Calculated properties

HSE06 gives Cu-site Cr in CuBC₄N₄ (No. 215) (1-in-4 replacement) a theoretical largest spacing between adjacent energy levels near the Fermi level of 2.967 eV, a theoretical electronic gap between occupied and empty levels of 2.967 eV, a total magnetization of the cell of 5 μ_B and a largest local spin magnetic moment μ_spin of 3.450 μ_B. HSE06 predicts that Pb substituting for In (site 2 of 6) in In3GaP4 (R3m) (1 in 18) has a theoretical largest spacing between adjacent energy levels near the Fermi level of 0.743 eV and a theoretical electronic gap between occupied and empty levels of 0.000 eV. Experiment gives In0.75Ga0.25P (P63mc) a band gap of 1.6 eV (nanostructure, 10 K, photoluminescence assigned to band-to-band emission). HSE06 predicts that Ga-site B (site 2 of 2) in GaAl₂P₃ (No. 156) (1-in-8 replacement) has a theoretical largest spacing between adjacent energy levels near the Fermi level of 2.015 eV and a theoretical electronic gap between occupied and empty levels of 2.015 eV. PBEsol gives Ga₂Te₅ (No. 87) a theoretical largest spacing between adjacent energy levels near the Fermi level of 0.739 eV and a theoretical electronic gap between occupied and empty levels of 0.739 eV. When Ga2Te5 (I4/m) is measured, the smallest direct gap is 1.36 eV (film, optical absorption corrected for scattering). vdW-DF2 gives Cd-site In in BaCdOSe (No. 186) (1-in-8 replacement) (remark: doubtful) a theoretical largest spacing between adjacent energy levels near the Fermi level of 1.272 eV. HISS gives MgVO₃ (No. 63) (remark: doubtful) a theoretical largest spacing between adjacent energy levels near the Fermi level of 5.417 eV. HSE06+D3(BJ) gives a neutral H vacancy in PH4Br (P4/nmm) (48-atom cell) a theoretical largest spacing between adjacent energy levels near the Fermi level of 3.060 eV, a theoretical electronic gap between occupied and empty levels of 1.839 eV, a total magnetization of the cell of 1 μ_B and a largest local spin magnetic moment μ_spin of 0.319 μ_B. HSE06 predicts that a neutral native K interstitial in RbKZnGe (No. 38) (32 atoms per supercell) has a theoretical largest spacing between adjacent energy levels near the Fermi level of 0.546 eV and a largest local spin magnetic moment μ_spin of 0.026 μ_B. PBEsol gives S-site Se (next to 4 Bi) in CsCuBi₂S₄ (No. 11) (1-in-16 replacement) a theoretical largest spacing between adjacent energy levels near the Fermi level of 0.415 eV and a theoretical electronic gap between occupied and empty levels of 0.415 eV. DSH predicts that a neutral Sb-on-Ag antisite in Cs3KAg2Sb2 (Pm) (32-atom cell) has a theoretical largest spacing between adjacent energy levels near the Fermi level of 1.625 eV and a theoretical electronic gap between occupied and empty levels of 1.625 eV. HSE06+D3(BJ) gives a neutral Se-site vacancy in SnSSe (No. 186) (24 atoms per supercell) a theoretical largest spacing between adjacent energy levels near the Fermi level of 0.911 eV and a theoretical electronic gap between occupied and empty levels of 0.911 eV. As measured, SnSSe (alloy, P-3m1) has a band gap of 1.59 eV (nanostructure, diffuse reflectance). HSE06 gives a neutral S-site vacancy (site 5 of 5) in MgZn₅S₅Se (No. 6) (24 atoms per supercell) a theoretical largest spacing between adjacent energy levels near the Fermi level of 2.325 eV and a theoretical electronic gap between occupied and empty levels of 2.325 eV. DD-PBE0 predicts that a neutral Ga-site vacancy (site 1 of 3) in Ga₅AlN₆ (No. 21) (24 atoms per supercell) (remark: doubtful: the cell, or its vacuum, may be too small for this result) has a theoretical largest spacing between adjacent energy levels near the Fermi level of 1.545 eV, a theoretical electronic gap between occupied and empty levels of 1.545 eV, a total magnetization of the cell of 1 μ_B and a largest local spin magnetic moment μ_spin of 0.416 μ_B. PBEsol gives SrNi2F6 (P-31m) a theoretical largest spacing between adjacent energy levels near the Fermi level of 1.494 eV and a theoretical electronic gap between occupied and empty levels of 1.494 eV. DD-PBE0 gives Cs5AgO2Te (P4/mmm) a theoretical largest spacing between adjacent energy levels near the Fermi level of 3.255 eV and a theoretical electronic gap between occupied and empty levels of 3.255 eV. GW (G0W0@HSE06) gives a neutral Hf interstitial in SrHfO3 (R-3) (30-atom cell) a theoretical largest spacing between adjacent energy levels near the Fermi level of 3.319 eV and a theoretical electronic gap between occupied and empty levels of 0.698 eV. Experimentally, undoped SrHfO3 (cubic perovskite, Pm-3m) has a band gap of 6.1 eV. RS-DDH predicts that S-site Se in AgCNS (No. 58) (25% Se doping) has a theoretical largest spacing between adjacent energy levels near the Fermi level of 4.247 eV and a theoretical electronic gap between occupied and empty levels of 4.247 eV. Experiment gives AgCNS (C2/c) a band gap of 3.4 eV (powder, nanostructure, diffuse reflectance). r2SCANh predicts that Sn-site Fe in ordered ZnSn₀.₅Si₀.₅N₂ (No. 82) (1-in-5 replacement) has a theoretical largest spacing between adjacent energy levels near the Fermi level of 1.974 eV, a theoretical electronic gap between occupied and empty levels of 0.000 eV, a total magnetization of the cell of 4 μ_B and a largest local spin magnetic moment μ_spin of 3.544 μ_B. PBE0 gives a neutral Al-on-La antisite in La₃VAlS₇ (No. 173) (24 atoms per supercell) (remark: not the ground state) a theoretical largest spacing between adjacent energy levels near the Fermi level of 2.375 eV, a theoretical electronic gap between occupied and empty levels of 2.375 eV, a total magnetization of the cell of 6 μ_B and a largest local spin magnetic moment μ_spin of 2.503 μ_B. HSE06 predicts that SnGe9Si6 (R3m) has a theoretical largest spacing between adjacent energy levels near the Fermi level of 0.818 eV and a theoretical electronic gap between occupied and empty levels of 0.818 eV. PBEsol+D3(BJ) gives β-GaS (P63/mmc) a theoretical largest spacing between adjacent energy levels near the Fermi level of 1.551 eV and a theoretical electronic gap between occupied and empty levels of 1.551 eV. Experimentally, GaS (P63/mmc) has a band gap of 2.53 eV. HSE06 gives S-site P in Cs₂PdS₂ (No. 71) (1-in-14 replacement) a theoretical largest spacing between adjacent energy levels near the Fermi level of 1.220 eV, a theoretical electronic gap between occupied and empty levels of 1.220 eV, a total magnetization of the cell of 1 μ_B and a largest local spin magnetic moment μ_spin of 0.362 μ_B. r2SCAN+rVV10 gives a neutral vanadium-on-Mn antisite in Mn₂V₂O₇ (No. 2) (66 atoms per supercell) a theoretical largest spacing between adjacent energy levels near the Fermi level of 0.234 eV and a theoretical electronic gap between occupied and empty levels of 0.186 eV. As measured, undoped Mn2V2O7 (beta, monoclinic thortveitite-like, C2/m) has a band gap of 1.75 eV (powder, UV-vis diffuse reflectance). HSE06 gives a neutral Zn-on-Sc antisite (site 3 of 3) in Sc₆ZnGeN₈ (No. 111) (32 atoms per supercell) (remark: doubtful: the k-mesh, or the interpolation on it, may be too coarse) a theoretical largest spacing between adjacent energy levels near the Fermi level of 1.673 eV, a total magnetization of the cell of 1 μ_B and a largest local spin magnetic moment μ_spin of 0.179 μ_B. r2SCAN gives Se substituting for In in wurtzite InAs (P63mc) (1 in 18) (remark: doubtful: the moment doesn't fit the electron count, so bands are partly filled on this k-mesh) a theoretical largest spacing between adjacent energy levels near the Fermi level of 0.263 eV and a theoretical electronic gap between occupied and empty levels of 0.000 eV. Measurements on InAs (wurtzite, P63mc) find a band gap of 0.48 eV (nanostructure, 10 K, polarized photocurrent spectroscopy). HSE06+D3(BJ) predicts that Se-site Br (site 2 of 6) in ordered In₀.₆₂₅Ga₀.₃₇₅Se₀.₇₅S₀.₂₅ (No. 156) (4.17% Br doping) (remark: doubtful) has a theoretical largest spacing between adjacent energy levels near the Fermi level of 0.646 eV. r2SCAN predicts that a neutral Ag-on-Cu antisite in AgCuAsO4 (I-4) (28-atom cell) has a theoretical largest spacing between adjacent energy levels near the Fermi level of 0.263 eV. LDA gives Ge₂MgSb₇Te₁₄ (No. 156) (middle pair) (remark: doubtful: the cells may differ in a second way, such as a distortion that only some of them made, so their differences needn't come from the stated change) a theoretical largest spacing between adjacent energy levels near the Fermi level of 0.516 eV. WC predicts that SrSnO₃ (No. 74) has a theoretical largest spacing between adjacent energy levels near the Fermi level of 1.907 eV and a theoretical electronic gap between occupied and empty levels of 1.907 eV. When SrSnO3 (Pnma) is measured, the band gap is 4.16 eV. BEEF-vdW gives Mo₆S₇Br (No. 1) (middle pair) a theoretical largest spacing between adjacent energy levels near the Fermi level of 0.752 eV and a theoretical electronic gap between occupied and empty levels of 0.000 eV. HSE06 gives ordered Rb₁.₅Na₀.₅RuO₄ (No. 164) a theoretical largest spacing between adjacent energy levels near the Fermi level of 2.432 eV, a theoretical electronic gap between occupied and empty levels of 2.432 eV and a largest local spin magnetic moment μ_spin of 0.935 μ_B. r2SCAN predicts that a neutral O-site vacancy (site 2 of 6) in BaLaZnNbO₆ (No. 1) (40 atoms per supercell) has a theoretical largest spacing between adjacent energy levels near the Fermi level of 1.848 eV and a theoretical electronic gap between occupied and empty levels of 1.848 eV.